Calculated properties

B2 VRu [Pm-3m] (+3% uniaxial strain along [111]) was studied in DFT (PBEsol), where its volume per atom equals 13 Å^3/atom. Measurements on unstrained VRu (Pm-3m) find a volume of 13.50 Å³/atom (diffraction).